Calculated properties

r2SCAN+rVV10 predicts that Cs2BiF5 (space group P4/mmm) has a volume of 25.3 Å³/atom.

r2SCAN+D4 gives (NF3)(BrF5) (space group P2_1/m) a volume of 15.1 Å³/atom.

r2SCAN+rVV10 predicts that AcTe2F (space group Amm2) has a volume of 28.2 Å³/atom.

rev-vdW-DF2 predicts that Sr2Sb (space group I4/mmm) has a volume of 36.7 Å³/atom. As measured, Sr2Sb (I4/mmm) has a volume of 36.29 Å³/atom (diffraction).

DFT-PBEsol gives SrBiI (space group P4/nmm) a volume of 34.2 Å³/atom.

r2SCAN+rVV10 gives CsScCdPo3 (space group Cmcm) a volume of 37.1 Å³/atom.

DFT-r2SCAN predicts that MgCdO2 (space group Fd-3m) has a volume of 11.2 Å³/atom.

optB86b-vdW predicts that BiBr2F (space group Immm) has a volume of 29.8 Å³/atom.

r2SCAN+rVV10 predicts that Cs2HgF4 (space group I4/mmm) has a volume of 21.8 Å³/atom.

r2SCAN+D4 gives GaTeCl (space group Pca21) a volume of 30.6 Å³/atom. As measured, GaTeCl (Pnnm) has a volume of 28.80 Å³/atom (diffraction).

DFT-HSE06 gives Ba2LaTaO6 (space group C2/m) a volume of 16.1 Å³/atom.

r2SCAN+D4 predicts that As2Xe (space group P6_3/mmc) has a volume of 34.1 Å³/atom.

DFT-r2SCAN gives NaY(CO3)2 (space group Pmc21) a volume of 11.2 Å³/atom.

DFT-r2SCAN gives KNa(N3)2 (space group Cmme) a volume of 14.4 Å³/atom.

DFT-r2SCAN gives antiperovskite Ca3SnN a volume of 23.3 Å³/atom.

r2SCAN+rVV10 gives PdSbPo (space group P2_13) a volume of 24.9 Å³/atom.

DFT-r2SCAN predicts that Sr(N3)2 (space group Fddd) has a volume of 14.9 Å³/atom.

r2SCAN+rVV10 gives silver(I) perrhenate (space group Pnma) a volume of 14.5 Å³/atom. Measurements on AgReO4 (I41/a) find a volume of 14.18 Å³/atom (297 K, diffraction).

r2SCAN+D4 gives HgNbVO6 (space group C2/m) a volume of 13.6 Å³/atom.

r2SCAN+rVV10 gives diantimony trioxide (space group P2_1) a volume of 17.2 Å³/atom. In the lab, Sb2O3 (Fd-3m) shows a volume of 17.34 Å³/atom (diffraction).

DFT-r2SCAN gives MgPd6SnB (space group P4_2/mmc) a volume of 14.9 Å³/atom.

DFT-r2SCAN predicts that Nb4CuBe (space group P4/mcc) has a volume of 15.4 Å³/atom.

r2SCAN+rVV10 predicts that Na2AuBi (space group Cmcm) has a volume of 26.1 Å³/atom.

DFT-r2SCAN predicts that LiPt2Bi3 (space group R3m) has a volume of 23.9 Å³/atom.

DFT-HSE06 gives NaBeAs (space group P4/nmm) a volume of 17.2 Å³/atom. In experiments on NaBeAs (P63/mmc), the volume is 18.85 Å³/atom (diffraction).

DFT-PBEsol gives CuTiS2 (space group R3m) a volume of 15.8 Å³/atom.

r2SCAN+D4 predicts that ZrPtGe (space group Pnma) has a volume of 17.0 Å³/atom. Measurements on it find a volume of 16.91 Å³/atom (295 K, diffraction).

r2SCAN+D4 predicts that Bi2Ge3Te6 (space group R3m) has a volume of 31.0 Å³/atom. Experimentally, it has a volume of 28.37 Å³/atom (diffraction).

r2SCAN+rVV10 gives Tl3BO3 (space group P63/m) a volume of 19.3 Å³/atom. In the lab, it shows a volume of 20.09 Å³/atom (diffraction).

DFT-r2SCAN predicts that TlClO3 (space group R3m) has a volume of 17.1 Å³/atom.

DFT-r2SCAN predicts that Be4BC (space group P4/mmm) has a volume of 7.3 Å³/atom.

DFT-r2SCAN predicts that Cu2Si3P5 (space group C2) has a volume of 17.7 Å³/atom.